Simulation summary

1. La2Cu2O5 in C2/m: r2SCAN+U atomic volume 14.1 A^3/atom [experiment: La2Cu2O5 (Pbam): volume = 12.44 Å³/atom (10 K, diffraction)]
2. tetragonal vanadium chromium boride V2CrB2 in P4/mbm, No. 127: DFT (r2SCAN) small-sphere absorption in water over the 400–700 nm range 10 μm²/μm³, small-sphere absorption in water over the 700–1350 nm range 3.9 μm²/μm³
3. MgScInTe3 in Cmcm: r2SCAN+rVV10 shifted to the HSE06 gap long-wavelength index of refraction 3.17, electronic contribution to the dielectric constant 10.1, n at 589 nm 4.08, birefringence in the long-wavelength limit 0.051, Δn at 589 nm 0.255, E_onset (direct absorption, α = 1/μm) 1.86 eV
4. monoclinic Y2Mo2Si2C in C2/m, No. 12: DFT (r2SCAN) bulk modulus 145 GPa